First-principles data

Compound  Space group  System  Functional  Remark  Result  experiment
orthorhombic LaBrI₂  #63  +3% biaxial strain in the (010) plane, other dimensions held  optB88-vdW  -  energy relative to the unstrained cell 14.30 meV/atom; mean in-plane stress, positive in tension 1.894 GPa  -
hexagonal Sc₂NbB₆  #191  -  RPA@r²SCAN  -  energy of formation -0.93 eV per atom  -
delafossite copper aluminum dioxide  #166  -3% biaxial strain in the (11-20) plane  rigid-ion Morse (force field)  -  volume 9.4 Å³ per atom  unstrained CuAlO2 (R-3m): volume 10.04 Å³/atom (diffraction)
trigonal TiMoGeC₃  #156  -  r²SCAN  -  lowest optical phonon at the zone centre (negative if imaginary) 64.61 cm⁻¹  -
orthorhombic ordered Ba₀.₅Ca₀.₅NiRuGe₂  #21  -  r²SCAN  -  density 6.938 g/cm³; mean distance to the nearest neighbour 2.568 Å; lattice constant a 5.761 Å; lattice constant b 11.32 Å; lattice constant c 5.779 Å; mean distance from Ca to its 16 nearest neighbours 3.380 Å  -
CuZr2N  R-3m  -  PET-OMat-S (machine-learned potential)  -  shear modulus (Hill average) 63.38 GPa; Young's modulus (Hill average) 163.9 GPa; elastic constant C11 252.0 GPa; elastic constant C12 89.24 GPa; elastic constant C13 98.85 GPa; elastic constant C33 148.5 GPa  -
cubic LiCdIrH₆  #216  -  r²SCAN  -  energy of formation -0.28 eV per atom  -
tetragonal FrNa₂AsS₄  #121  +2.25% biaxial strain in the (100) plane  PET-MAD-S 1.6 (machine-learned potential)  -  energy relative to the unstrained cell 2.951 meV/atom; mean in-plane stress, positive in tension 0.713 GPa  -
hexagonal ordered RbAgSe₀.₅Te₀.₅  #187  -3% biaxial strain in the (10-10) plane  GGA-PBEsol  -  lowest optical phonon at the zone centre (negative if imaginary) 40.39 cm⁻¹  -
tetragonal ordered Mg₀.₈Zn₀.₂O  #139  -  rigid-ion Morse (force field)  without LO-TO splitting  top optical phonon 683 cm⁻¹  -
monoclinic IrSbP  #14  -  DD-RSH-CAM+SOC  -  calculated smallest direct gap 1.167 eV  -
low cristobalite (silicon(IV) oxide)  -  +2% biaxial strain in the (100) plane  non-SCC DFTB (tight binding)  -  volume 14.1 Å³ per atom  unstrained SiO2 (P41212): volume 14.36 Å³/atom (301 K, diffraction)